## ZrS2 in C2/m, monoclinic
DFT-PBEsol results
remark: without LO-TO splitting
top optical phonon: 395 cm⁻¹
expt.: ZrS2 (1T trigonal (phase I), P-3m1): highest zone-centre phonon = 332.7 cm⁻¹ (powder, Raman scattering)

## SnTe in R-3m, rhombohedral, -0.75% biaxial strain in the (0001) plane
rVV10 results
remark: without LO-TO splitting
top optical phonon: 156 cm⁻¹

## CuSnP2 in I-42d
DFT-PBEsol results
remark: without LO-TO splitting
top optical phonon: 336 cm⁻¹

## LaInS2 in R-3m, rhombohedral
PET-MAD-S 1.6 (machine-learned potential) results
remark: without LO-TO splitting
top optical phonon: 273 cm⁻¹

## Ta2Ti4CN2 in C2, monoclinic
DFT-PBEsol results
remark: without LO-TO splitting
top optical phonon: 694 cm⁻¹

## PdCu4Sb in F-43m, cubic, +2.25% shear strain between [001] and [110]
PET-OMAD-S (machine-learned potential) results
remark: without LO-TO splitting
top optical phonon: 330 cm⁻¹

## Rb2NaInI4 in P2/m, monoclinic
DFT-PBEsol results
remark: without LO-TO splitting
top optical phonon: 115 cm⁻¹

## D022 TaNi3 in I4/mmm, -3.6% biaxial strain in the (001) plane, other dimensions held
EAM (force field) results
remark: without LO-TO splitting
top optical phonon: 330 cm⁻¹

## Mg4InGaBi2N8 in Pm, monoclinic
DFT-r2SCAN results
remark: without LO-TO splitting
top optical phonon: 638 cm⁻¹

## LaAgPt2Zn2 in Cccm, orthorhombic, on the lattice of LaAgPt2Al2
PET-OMAD-S (machine-learned potential) results
remark: without LO-TO splitting
top optical phonon: 260 cm⁻¹

## Ge2Sn2S3Se in R3m
DFT-r2SCAN results
remark: doubtful: it relaxed to a cell whose proportions differ from the given one's by over 8%; without LO-TO splitting
top optical phonon: 268 cm⁻¹

## CdAlSbS in R3m, rhombohedral
DFT-PBEsol results
remark: without LO-TO splitting
top optical phonon: 405 cm⁻¹

## CsRb2Au3As2 in R-3m
DFT-r2SCAN results
remark: without LO-TO splitting
top optical phonon: 217 cm⁻¹

## Mn2Fe2HfZrSi4 in C222, orthorhombic, +3.6% shear strain between [010] and [001]
SevenNet-0 (machine-learned potential) results
remark: doubtful: it relaxed to a cell whose proportions differ from the given one's by over 8%; without LO-TO splitting
top optical phonon: 501 cm⁻¹

## LaRhAs in I41md, tetragonal, -2.25% biaxial strain in the (001) plane, other dimensions held
DFT-PBEsol results
remark: without LO-TO splitting
top optical phonon: 274 cm⁻¹

## hexagonal RhB
HISS results
remark: without LO-TO splitting
top optical phonon: 589 cm⁻¹